Computed values

Calculations on a neutral Se antisite on the W site (Se$_{\mathrm{W}}$) (site 1 of 3) in monoclinic W$_3$MoS$_4$Se$_4$ [Pm, No. 6] (supercell of 24 atoms) with r2SCANh (remark: doubtful) yield a calculated widest band gap in the vicinity of the Fermi level of 0.490 eV.
Calculations on Ag [Fm-3m] with PBE yield a unit-cell parameter a of 4.146 Å, a ρ$_{calc}$ of 10.05 g/cm^3, a mean distance to the closest neighbouring atom of 2.932 Å and a minimum nearest-neighbour distance of 2.932 Å. In experiments on it, a = 4.086 Å (fcc) and the density is 10.49 g/cm³ (at STP).
With RPBE, we obtain for the neutral H interstitial (H$_{\mathrm{i}}$) in trigonal tantalum niobium nitride TaNbN [P3m1, No. 156] (supercell of 27 atoms) an electronic DOS in a window of about ±0.4 eV centered on the Fermi energy of 0.400 states/eV per atom.
With r2SCAN+rVV10, we obtain for VWS4 [Amm2] (under -3% of biaxial strain in the (10-10) plane) an electronic DOS in a window of about ±0.4 eV centered on the Fermi energy of 0.179 states/eV per atom, a spin polarization around the Fermi energy of -37.60 % and a highest spin magnetic moment among all atomic sites of 0.779 μB.
With RPBE, we obtain for Sb substituting for Ti in Li4TiO4 [Cmcm] (1 in 4) (remark: doubtful: it includes the strain energy of another functional's geometry) an energy of substitution of 6.17 eV.
With MACE-MPA-0 (machine-learned potential), we obtain for monoclinic aluminum tantalum niobium oxide Al$_2$TaNbO$_8$ [Cm, No. 8] an atomic volume of 12.4 Å^3/atom.
With PBE, we obtain for the (10$\bar{1}$0) surface plane of wurtzite CdTe (d$_{slab}$ = 12.1 Å) a mean distance to the closest neighbouring atom of 2.816 Å, a distance between the top and bottom atomic planes of the slab of 10.00 Å and a minimum nearest-neighbour distance of 2.744 Å.
Calculations on a neutral Si antisite on the Ge site (Si$_{\mathrm{Ge}}$) (next to 4 Sn) in trigonal ordered Sn$_{0.25}$Ge$_{0.375}$Si$_{0.375}$ [P3m1, No. 156] (supercell of 32 atoms) with PBEsol yield a mean outward displacement of first-shell atoms from the defect site of -0.030 Å and a largest displacement magnitude among host-lattice atoms of 0.041 Å.